{"compound": "ScMg", "space_group": "P-6m2, #187", "method": "GGA-PBE", "atomic volume [A^3/atom]": 24.1}
{"compound": "pyrite-type copper ditelluride", "method": "r²SCAN", "atomic volume [A^3/atom]": 24.4}
{"compound": "lithium ozonide (LiO3)", "space_group": "Cmc21, #36", "experiment": "LiO3 (Imm2): volume = 9.78 Å³/atom (diffraction)", "method": "r²SCAN", "atomic volume [A^3/atom]": 10.9}
{"compound": "CrUO6", "space_group": "C2/c, #15", "method": "r²SCAN+U", "atomic volume [A^3/atom]": 17.6}
{"compound": "delafossite AgCoO2", "space_group": "R-3m", "method": "r²SCAN", "atomic volume [A^3/atom]": 10.9}
{"compound": "Rb2InPaO5", "space_group": "Ima2, #46", "method": "r²SCAN", "atomic volume [A^3/atom]": 18.1}
{"compound": "NaAgGa2O4", "space_group": "I-4, #82", "method": "r²SCANh", "atomic volume [A^3/atom]": 13.2}
{"compound": "KBaGeSi3", "space_group": "P21, #4", "system": "without spin polarization", "method": "r²SCAN", "atomic volume [A^3/atom]": 25.5}
{"compound": "Ba2RuPo6", "space_group": "Fm-3m, #225", "method": "r²SCAN+rVV10", "atomic volume [A^3/atom]": 33.7}
{"compound": "Li4Ti5V6S24", "space_group": "R-3, #148", "method": "r²SCAN", "atomic volume [A^3/atom]": 18.7}
{"compound": "CsTlSn2Te6", "space_group": "P1", "method": "r²SCAN", "atomic volume [A^3/atom]": 41.6}
{"compound": "Sr4Ni2Cr2O11", "space_group": "C2/m, #12", "method": "r²SCAN", "atomic volume [A^3/atom]": 12.9}
{"compound": "TlBa2TaO6", "space_group": "I4/m, #87", "method": "r²SCANh", "atomic volume [A^3/atom]": 14.8}
{"compound": "LiCrTi2O6", "space_group": "R3", "method": "r²SCAN", "atomic volume [A^3/atom]": 9.9}
{"compound": "MgV2O3", "space_group": "Immm, #71", "method": "r²SCAN+U", "atomic volume [A^3/atom]": 9.8}
{"compound": "Mn2Rh4Se3S5", "space_group": "Cm", "method": "r²SCAN", "atomic volume [A^3/atom]": 18.9}